According to HSE06, CdMnSe2 (P-4m2) has a calculated least direct gap of 2.43 eV.

According to HSE06, brookite titanium dioxide (Pbca) has a calculated least direct gap of 3.87 eV. In experiments on it, the band gap is 3.2 eV (brookite, direct).

According to HSE06, thallium antimony sulfide (TlSbS2) (R-3m) has a calculated least direct gap of 0.62 eV, a density of 6.23 g/cm³ and an energy above competing phases of 69 meV/atom. Measurements on TlSbS2 (P-1) find a smallest direct gap of 1.69 eV (300 K, reflectivity). Measurements on TlSbS2 (weissbergite, P-1) find a density of 5.79 g/cm³.

At the r2SCAN+rVV10 level, Tl3SbS3 (R3m) shows a calculated least direct gap of 1.59 eV.

At the HSE06 level, CsBi2ClF6 (C2/m) shows a calculated least direct gap of 5.96 eV.

At the HSE06 level, calcium hydride fluoride (CaHF) (F-43m) shows a calculated least direct gap of 6.63 eV.

At the HSE06 level, HgAlS2 (C2/m) shows a calculated least direct gap of 3.25 eV.

At the HSE06 level, Pb2SnTeSe2 (P-3m1) shows a calculated least direct gap of 0.48 eV.

At the HSE06 level, Bi4O7 (Pnma) shows a calculated least direct gap of 1.62 eV and a calculated band gap with spin-orbit coupling of 1.55 eV. In experiments on Bi4O7 (P-1), the band gap is 1.82 eV (powder, UV-vis diffuse reflectance).

At the HSE06 level, NaAsS2 (P21/c) shows a calculated least direct gap of 2.16 eV. Experiment gives it a band gap of 2.23 eV.

At the HSE06 level, ordered Na0.5Li0.5ZnSb (P-4m2) shows a calculated least direct gap of 1.17 eV and a calculated band gap with spin-orbit coupling of 0.81 eV.

According to r2SCAN, Pb3Nb6Si4O26 (P31m) has a calculated least direct gap of 3.25 eV.

At the r2SCAN level, indium arsenate (InAsO4) (Cmcm) (spin-unpolarized) shows a calculated least direct gap of 2.52 eV.

At the r2SCAN level, RbK2Ag3Bi2 (R-3m) shows a calculated least direct gap of 1.34 eV and a calculated band gap with spin-orbit coupling of 1.03 eV.

At the HSE06 level, GaPO3 (P21) shows a calculated least direct gap of 2.06 eV.

According to HSE06, Cs2TlScCl6 (Fm-3m) has a calculated least direct gap of 4.66 eV.